Crystal	Symmetry	Case	Theory	Remark	Result	experiment
cubic BaZrO3	Pm-3m	+2.4% biaxial strain parallel to (110)	PW91	-	volume 15.6 Å³ per atom	unstrained BaZrO3 (Pm-3m): volume = 14.73 Å³/atom (diffraction)
GeSi8C	Imm2	-	PBE	-	energy of formation 0.18 eV per atom	-
ZrSn2S3Se3	-	isolated sheet	HSEsol	-	computed band gap 1.16 eV	-
CdZnSSe	P3m1	-	PBEsol+D3(BJ)	-	hole mass (harmonic mean over directions) 0.289 m_e	-
TiNbN2	R-3m	-	rev-vdW-DF2	-	density of states within about 0.2 eV of the Fermi level 0.431 states/eV per atom; mean Fermi velocity 7.065 10⁵ m/s; energy relative to the Pmm2 structure -123.3 meV/atom	-
Ba3Ti2ZrO9	Cmmm	-1.6% biaxial strain parallel to (001)	rigid-ion Morse (force field)	-	volume 13.2 Å³ per atom	-
hexagonal diamond Si	-	uniaxially strained by +2.4% along [1-100]	SCAN	-	volume 20.4 Å³ per atom	unstrained Si (Fd-3m): volume = 20.02 Å³/atom (diffraction)
Cd3Se4	C2/m	-	PBEsol	-	density 6.296 g/cm³; mean distance to the nearest neighbour 2.594 Å; lattice constant a 14.38 Å; lattice constant b 3.976 Å; lattice constant c 6.738 Å; β of the conventional cell 116.6 °	-
Ti2AgIn	P4mm	uniaxially strained by -1% along [100]	LDA	-	volume 17.1 Å³ per atom	-
SnGeCSe	R3m	-	PBEsol	-	energy of formation 0.71 eV per atom	-
RuIr	P-6m2	-3% biaxial strain parallel to (0001)	r2SCAN+rVV10	-	volume 13.2 Å³ per atom	-
ordered In0.5Ga0.5S	P4/mmm	-	LDA	-	energy of formation -0.55 eV per atom	-
CaMg2Pb	P4/mmm	-	PBEsol	without LO-TO splitting	top optical phonon 206 cm⁻¹	-
InAlO3	P6_3/mmc	at 4.5 GPa	PBE	-	mean electronic relative permittivity 3.893; long-wavelength refractive index (mean over directions) 1.973; birefringence (extraordinary less ordinary index) -0.068	-
CoAl	R-3m	-	LDA	-	volume 11.5 Å³ per atom	-
SrFe3V4O12	C2/m	-	PBE+U	-	volume 10.7 Å³ per atom	-
BaCaTi2O6	Cmcm	-	LAK	doubtful	hole mass (harmonic mean over directions) 1.640 m_e	-
rock-salt ScN	-	+1.5% biaxial strain parallel to (001)	PBE	without LO-TO splitting	top optical phonon 311 cm⁻¹	ScN (Fm-3m): highest zone-centre phonon = 340.7 cm⁻¹ (film, spectroscopic ellipsometry)
Sr2TiSnO6	I4/m	ε = +1.6% along [100], all other strain components zero	rigid-ion Morse (force field)	doubtful: this method may have relaxed the cell to another structure than the given one	energy relative to the unstrained cell 2.901 meV/atom; uniaxial stress, positive in tension 4.464 GPa	-
Ru2Ga	P6_3/mmc	-	PBEsol	-	net moment 0.37 μB per atom	-
ordered Ge0.2Si0.8	R3m	uniaxially strained by +2% along [0001]	GFN1-xTB (tight binding)	-	volume 22.7 Å³ per atom	-
MgCd2ZnO4	Pm	-	r2SCAN	-	shortest distance from Mg to its first shell of neighbours 1.955 Å; longest distance from Mg to its first shell of neighbours 1.989 Å	-
GeSi5C5Sn	Cm	-	SCAN	-	density of states within about 0.4 eV of the Fermi level 0.090 states/eV per atom	-
ordered CdS0.5Te0.5	P3m1	P3m1 configuration, 12% heteroatomic pairs	Stillinger-Weber (force field)	-	energy relative to the P3m1 order with 25% unlike pairs -0.102 meV/atom	-